DFT results

* lanthanum nickel tin phosphide LaNi₂SnP (P4/nmm): DFT-PBEsol lowest optical phonon at the zone centre (negative if imaginary) 46.22 cm⁻¹
* Nb5W2 (I4/mmm), neutral Nb vacancy (site 2 of 3), 35-atom cell, W-rich: r2SCAN+SOC (remark: doubtful: it includes the strain energy of another functional's geometry) defect formation energy 3.94 eV
* La-Y-Cu compound LaYCu₂ (Fm-3m): DFT-PBEsol density of states within about 0.2 eV of the Fermi level 0.815 states/eV per atom, mean Fermi velocity 3.677 10⁵ m/s, shear modulus (Hill average) 25.69 GPa, Young's modulus (Hill average) 68.49 GPa, elastic constant C11 100.4 GPa, elastic constant C12 52.47 GPa
* rhodium platinum zinc oxide RhPt₂ZnO₆ (Cmmm), Pd replacing Pt, 1 out of 6: DFT (r2SCAN) lattice constant a 7.103 Å, lattice constant b 10.02 Å, lattice constant c 3.118 Å, mean distance from the doped site to its 6 nearest neighbours 2.031 Å, change in volume per atom -0.111 %
* BaSr (I41/amd), (110) surface, 10.1 Å film: DFT (r2SCAN) mean distance to the nearest neighbour 4.170 Å, distance between the film's outermost nuclei 6.904 Å, shortest distance between two atoms 4.134 Å
* (11-20) Al₂Ga₂NP₃ surface (P3m1), 9.2 Å thick: DFT-PBEsol mean distance to the nearest neighbour 2.156 Å, distance between the film's outermost nuclei 8.146 Å, shortest distance between two atoms 1.825 Å
* (010) TiSi2-type Al₂Ru surface, 10.0 Å thick: HSE03 computed band gap 0.00 eV [observed: bulk Al2Ru (Fddd): band gap = 0.3 eV (polycrystal, 95% dense, Arrhenius fit of resistivity above 500 K)]
* Pt-Ag compound Pt₇Ag (Fm-3m), neutral Pt vacancy (next to 2 Ag and 10 Pt), 32-atom host supercell: DFT (r2SCAN) mean outward shift of the defect site's first shell of neighbours -0.053 Å, largest shift of a host atom 0.121 Å
* Ir-Co-Pt-Al compound Ir₂Co₂PtAl₅ (P-1), Pb replacing Al (next to 6 Al, 3 Co, 4 Ir and 1 Pt), 1 out of 15: DFT-PBEsol substitution energy 3.88 eV
* Ca2SnGeSe4 (P2/m): PBEsol0 computed widest gap near the Fermi level 2.128 eV, computed gap between filled and empty levels 2.128 eV
* magnesium yttrium sulfide MgY₂S₃ (I4/mmm), (001) slab, 8.2 Å thick: HSE03 work function 1.96 eV
* tantalum molybdenum carbide TaMo₃C₄ (Pm-3m): DFT (LDA) density of states within about 0.4 eV of the Fermi level 0.529 states/eV per atom
* Cd2ZnHg3S5Te (P1): DFT (r2SCAN) hole mass (harmonic mean over directions) 0.200 m_e, energy of mixing from Cd2Zn4S5Te and Cd2Hg4S5Te in the P3 structure -1.240 meV/atom
* barium iridium silver nitride Ba₂IrAgN (P4/mmm), neutral Ba vacancy, 30-atom host supercell: DFT (r2SCAN) density of states within about 0.4 eV of the Fermi level 0.375 states/eV per atom
* Sc2HfGe2 (P4/mbm), (100) surface, 3.6 Å film: DFT (r2SCAN) surface energy 1.91 J/m²
* Mn-Fe-Pt-Ni compound MnFe₂PtNi₂ (P4mm): DFT-PBEsol (remark: not the ground state) volume 12.0 Å³ per atom
* Ta-Ru compound Ta₅Ru₃ (P4/mmm), (110) slab, 11.2 Å thick: HISS density of states within about 0.2 eV of the Fermi level 0.469 states/eV per atom
* hexagonal WSi2 (P6222), Sr substituting for W, 1 in 9: AM05 (remark: doubtful: it includes the strain energy of another functional's geometry) substitution energy 4.81 eV
* Rh-Pt compound Rh₅Pt₄ (I4/mmm), (001) slab, 7.7 Å thick: DFT (r2SCAN) work function 5.35 eV
* Ba-Sr-In compound Ba₂SrIn (I-4), (100) slab, 14.1 Å thick: rev-vdW-DF2 (remark: doubtful: it includes the strain energy of another functional's geometry) surface energy 0.42 J/m²
* tungsten arsenide WAs₂ (C2/m), Se replacing W, 1 out of 12: mBEEF (remark: doubtful: it includes the strain energy of another functional's geometry) substitution energy 2.81 eV
* rhombohedral Po, neutral Ar interstitial, 32-atom host supercell: DFT-PBEsol density of states within about 0.4 eV of the Fermi level 0.647 states/eV per atom
* antifluorite Mg2Ge (Fm-3m), (110) surface, 13.5 Å film: DFT-PBEsol surface energy 0.84 J/m²
* Ni-Au-Sn compound NiAuSn₆ (R-3), (11-20) slab, 12.7 Å thick: DFT (r2SCAN) surface energy 0.50 J/m²
* Fe-Ga compound Fe₆Ga (R-3m), (10-11) slab, 10.2 Å thick: DFT-PBEsol density of states within about 0.2 eV of the Fermi level 1.002 states/eV per atom, spin polarisation near the Fermi level -17.97 %, largest spin moment on one atom 2.692 μB
* Hf2TiNi4Si4 (Immm), neutral Hf vacancy, 33-atom cell: DFT (r2SCAN) mean outward shift of the defect site's first shell of neighbours -0.036 Å, largest shift of a host atom 0.127 Å
* (100) CSi₇ surface (I-42m), 7.8 Å thick: DFT (r2SCAN) work function 4.85 eV
* SrBi2O6 (P-31m), Hf substituting for Bi, 1 in 6: AM05 substitution energy -5.71 eV
* calcium lanthanum hafnium oxide CaLa₂HfO₆ (P2₁/c), Na replacing Ca, 1 out of 4: DFT (r2SCAN) lattice constant a 5.772 Å, lattice constant b 6.016 Å, lattice constant c 10.09 Å, mean distance from the doped site to its 6 nearest neighbours 2.352 Å, change in volume per atom -0.133 %
* HfTi3Ge2Si6 (C2), Sb substituting for Ge (10-fold site), 1 in 6: hybrid DFT (HSE06) (remark: doubtful: it includes the strain energy of another functional's geometry) substitution energy 0.65 eV
* Sr-Zn compound SrZn₂ (P6₃/mmc), (10-10) slab, 5.0 Å thick: HSE12s (remark: doubtful) density of states within about 0.2 eV of the Fermi level 0.437 states/eV per atom
* Ca-Mg-Ag compound Ca₃Mg₂Ag (C2/m): DFT (r2SCAN) lattice constant a 5.455 Å, lattice constant b 16.32 Å, lattice constant c 7.826 Å